In the lab, unstrained Co2MnSi (Fm-3m) shows a volume of 11.09 Å³/atom (diffraction). Calculations on Heusler Co₂MnSi (-1% biaxial strain parallel to (001)) with HSE06 yield a mean atomic volume of 11 Å³/atom.
With PBEsol, we obtain for GaIn₂Rh₂Ru in I4/mmm, #139 a longitudinal acoustic velocity (polycrystalline average) of 5.115 km/s, a polycrystalline shear wave velocity of 2.590 km/s and a Debye temperature from elastic constants of 348.3 K.